DFT results

| Crystal | Space group | Case | Functional | Remark | Result | expt. |
|---|---|---|---|---|---|---|
| monoclinic intermetallic TiAu₄Ag | C2/m | - | r2SCAN | - | polycrystalline shear modulus in the Voigt-Reuss-Hill approximation 30.58 GPa; polycrystalline Young's modulus (Hill) 85.57 GPa; Hill-averaged Poisson ratio 0.399; longitudinal sound speed in the polycrystalline material 3.463 km s⁻¹; polycrystalline transverse sound velocity 1.420 km s⁻¹; Debye characteristic temperature from elastic data 185.3 K | - |
| tetragonal AuIn₃As₂Te₂ | P4̄m2 | - | r2SCAN | without LO-TO splitting | ω_max(Γ) 207 1/cm | - |
| monoclinic intermetallic LaZnAl | C2/m | - | HSE06 | - | computed VBM–CBM gap 0.00 eV | - |
| orthorhombic Si₂CGe | Fmm2 | uniaxial strain ε = -0.8% along [001] | SCAN+rVV10 | - | average DOS within approximately ±0.2 eV of the Fermi level 0.032 states/eV per atom; E(ε) − E(0) 0.582 meV/atom; uniaxial normal stress (compression negative) -1.425 GPa | - |
| trigonal B₃PAsSb | P3m1 | P = 4 GPa | PET-MAD-S 1.6 (machine-learned potential) | without LO-TO splitting | ω_max(Γ) 815 1/cm | - |
| monoclinic MnC₂N₂SeS | Cm | - | vdW-DF2 | not the ground state; doubtful | hole effective mass (harmonic mean over directions) 3.834 mₑ | - |
| tetragonal indium antimonide InSb | I4₁/amd | - | AM05 | doubtful | average band velocity magnitude at EF 10.73 10⁵ m/s | - |
| cubic magnesium cobalt platinum antimonide Mg₄CoPt₃Sb₄ | P4̄3m | - | PET-OMat-S (machine-learned potential) | - | atomic volume 20.7 Å³/atom | - |
| triclinic Ag₂ScGaSSe₃ | P1 | - | r²SCAN+D3(BJ)-ATM+SOC | - | computed Eg^dir 2.035 eV | - |
| monoclinic Na₂LaScSeS₃ | Pm | (010) biaxial strain, ε = +2% | r2SCAN | - | lattice parameter a 7.162 angstrom; b 3.996 angstrom; unit-cell parameter c 7.233 angstrom; ρ_calc 3.455 g/cm³; mean distance to the closest neighbouring atom 2.773 angstrom; minimum distance from Se to its nearest neighbors 2.781 angstrom | - |
| KHfO3 | C2/m | - | MACE-MPA-0 (machine-learned potential) | - | polycrystalline shear modulus in the Voigt-Reuss-Hill approximation 42.68 GPa; polycrystalline Young's modulus (Hill) 111.5 GPa; Hill-averaged Poisson ratio 0.306; longitudinal sound speed in the polycrystalline material 5.039 km s⁻¹; polycrystalline transverse sound velocity 2.663 km s⁻¹; Debye characteristic temperature from elastic data 362.1 K | - |
| orthorhombic ordered Sn₀.₅Si₀.₅O₂ | Cmmm | (010) biaxial strain, ε = +3% | MACE-MPA-0 (machine-learned potential) | - | atomic volume 10.8 Å³/atom | - |
| trigonal Ga₂AlBP₄ | P3m1 | (101̄0) biaxial strain, ε = +1.5% | HSE06 | without LO-TO splitting | ω_max(Γ) 692 1/cm | - |
| tetragonal SrRuO₃ | I4/mcm | uniaxial strain ε = +2% along [001] | mBEEF | - | computed VBM–CBM gap 0.00 eV | unstrained SrRuO3 (Pnma): band gap = 0 eV (a metal, no gap) |
| monoclinic intermetallic W₅Ta₄ | C2/m | - | r2SCAN | - | average distance from the Ta site to its 8 nearest neighbors 2.809 angstrom | - |
| rhombohedral Sn₅S₂Se₂Te | R3m | (101̄0) biaxial strain, ε = +1.2% | HSE03 | - | computed Eg^dir 0.242 eV; E(ε) − E(0) 1.343 meV/atom; direction-averaged in-plane stress σip (positive for tension) 0.617 GPa | - |